Calculated properties

Calculations on trigonal SbI₃ with MS2 yield a volume of 45 A^3/atom. Experiment gives it a volume of 42.20 Å³/atom (diffraction).

With r²SCANh, we obtain for BaCuSeF (P4/nmm) a volume of 20 A^3/atom.